Simulation summary

## monoclinic Ta<sub>3</sub>WS<sub>7</sub>Se (space group Cm, #8), sulfur-site antimony (Sb<sub>S</sub>) (site 2 of 7), 1 out of 21
HSE06+D3(BJ) results
remark: doubtful: the cell isn't fully relaxed
substitution energy E<sub>sub</sub>: 2.46 eV

## Na3PoF (space group Pm-3m), neutral F vacancy, 40-atom cell, from the pure elements
DFT-LDA results
remark: doubtful
formation energy: 6.23 eV

## D03 Mn<sub>3</sub>Si
r²SCAN results
remark: doubtful: the cells may be in different spin or electronic states, so their differences needn't come from the stated change
mean density of states in a window of roughly ±0.4 eV centred on E<sub>F</sub>: 0.603 states/eV per atom
spin polarisation of the electronic states near the Fermi level: -42.80 %
largest atomic spin magnetic moment: 1.652 μB
expt.: ordered moment 0.19 μB (DO3, for Mn, A,C site)

## tetragonal Co<sub>4</sub>Pt<sub>5</sub>Ni<sub>4</sub> (space group I4/m, #87)
EAM (force field) results
elastic stiffness constant C<sub>44</sub>: 84.06 GPa
ν<sub>VRH</sub>: 0.375
longitudinal acoustic velocity (polycrystalline average): 4.278 km s⁻¹
polycrystalline shear wave velocity: 1.913 km s⁻¹
Debye temperature derived from elastic moduli: 278.3 K

## ε-In<sub>2</sub>S<sub>3</sub>, indium-site bismuth (Bi<sub>In</sub>), 1 out of 16
evGW0@r2SCAN results
calculated width of the largest electronic gap close to E<sub>F</sub>: 1.398 eV
calculated HOMO-LUMO energy gap ΔE<sub>HL</sub>: 1.398 eV
expt.: undoped In2S3 (beta, tetragonal, I41/amd): band gap 2.0 eV (single crystal, optical absorption)

## rhombohedral ZnO (space group R3m, #160), neutral vacancy on the zinc sublattice (V<sub>Zn</sub>) (site 3 of 3), 24 atoms/cell
BEEF-vdW results
calculated width of the largest electronic gap close to E<sub>F</sub>: 1.154 eV
calculated HOMO-LUMO energy gap ΔE<sub>HL</sub>: 0.000 eV
expt.: undoped ZnO (phase not stated): band gap 3.37 eV (intrinsic ZnO)

## orthorhombic NbW<sub>3</sub>Mo<sub>8</sub> (space group Cmmm, #65), (010)-oriented surface, thickness t = 9.4 Å
vdW-DF results
remark: doubtful: it includes the strain energy of another functional's geometry
surface energy per unit area: 3.25 J/m^2

## orthorhombic PdCuSn<sub>4</sub> (space group Fmmm, #69), neutral vacancy on the tin sublattice (V<sub>Sn</sub>), 24 atoms/cell
r²SCAN results
mean density of states in a window of roughly ±0.4 eV centred on E<sub>F</sub>: 0.405 states/eV per atom

## BeCd3Se4 (space group P-43m), Tl substituting for Cd, 1 in 12
HSE results
calculated width of the largest electronic gap close to E<sub>F</sub>: 0.880 eV
calculated HOMO-LUMO energy gap ΔE<sub>HL</sub>: 0.144 eV
net spin magnetization integrated over the cell: 1 μB
largest atomic spin magnetic moment: 0.197 μB

## alpha-SnS, sulfur-site selenium (Se<sub>S</sub>), 1 out of 16
WC results
calculated width of the largest electronic gap close to E<sub>F</sub>: 0.910 eV
calculated HOMO-LUMO energy gap ΔE<sub>HL</sub>: 0.910 eV
expt.: undoped SnS (Pnma): band gap 1.01 eV (powder, diffuse reflectance spectroscopy)

## ScZr2N3, (10-10) film, about 11 Å thick ({211} on the underlying cubic axes), with P for the outermost N
r²SCAN results
work function φ: 4.18 eV

## SrTl<sub>3</sub>, film with its surfaces parallel to the (111) planes, thickness: approx. 8 Å
optB88-vdW results
work function φ: 3.58 eV